PET-OMat-S (machine-learned potential) predicts that TlCu4S3 in #123 has a mean atomic volume of 17.7 Å³ per atom.
Experimentally, unstrained CdTiO3 (R-3) has a volume of 11.85 Å³/atom (diffraction). PBEsol predicts that ilmenite CdTiO3 in R-3 (-2% biaxial strain in the (0001) plane) has a mean atomic volume of 11.5 Å³ per atom.
PBEsol predicts that LaYAl2O6 in #123 has a mean atomic volume of 10.4 Å³ per atom.
PBE predicts that Ni7Au in #123 has a mean atomic volume of 11.8 Å³ per atom.
PBEsol+D3 gives In2NP in P-4m2 a mean atomic volume of 19.6 Å³ per atom.
PBE+D3 gives AlB5Sb6 in #38 a mean atomic volume of 24.9 Å³ per atom.
revPBE predicts that ordered In0.2Ga0.8N in #119 has a mean atomic volume of 12.8 Å³ per atom.
PBE gives Ga5YN6 in P3m1 a mean atomic volume of 12.8 Å³ per atom.
In experiments on NaS (R-3m), the volume is 26.23 Å³/atom (diffraction). PET-OMat-S (machine-learned potential) predicts that β-NaS in P63/mmc has a mean atomic volume of 22.6 Å³ per atom.
PET-OMat-S (machine-learned potential) predicts that Pb4SnS3Se2 in #107 has a mean atomic volume of 27.9 Å³ per atom.
CHGNet 0.3.0 (machine-learned potential) predicts that SrAl2ZrO6 in Imm2 (at 1.5 GPa) has a mean atomic volume of 10.6 Å³ per atom.
SevenNet-l3i5 (machine-learned potential) gives stannite copper cadmium tin sulfide in #121 (-2.4% biaxial strain in the (001) plane) a mean atomic volume of 21.4 Å³ per atom.